Computed values

revTPSS predicts that Tc2FeAl3 (space group Pmmm, #47) has an energy of formation of -0.2 eV per atom.
r2SCAN+rVV10 predicts that KZrS2F (001) (space group P2_1/m, #11) has a surface energy of 0.3 J/m².
r2SCAN meta-GGA predicts that CdZnMnTe3 (space group Imm2, #44) has a density of 5.39 g/cm³, an energy above competing phases of 9 meV/atom and a cohesive energy of 2.66 eV/atom.
r2SCAN meta-GGA gives FeRh2Cd (space group P4/mmm, #123) a shear modulus of 78 GPa and a Young's modulus of 205 GPa.
a test of r2SCAN's magnetic order (no splitting calculated) predicts that V4SiTe4S4 (space group F-43m, #216) (remark: not an altermagnet, but too close in energy to one to be ranked) has a mean altermagnetic splitting in HSE06 of 0.000 eV.
r2SCAN meta-GGA gives Fe2Ir (110) (space group I4/mmm, #139) a surface energy of 2.6 J/m².
r2SCAN meta-GGA gives Sr2Nb2O7 (space group P2_1, #4) a volume of 14 Å³ per atom. Experiment gives Sr2Nb2O7 (Cmc21) a volume of 13.58 Å³/atom (diffraction).
r2SCAN+rVV10 gives HgSO4·H2O (space group Pna2_1, #33) a net moment of 0.0 μB per atom.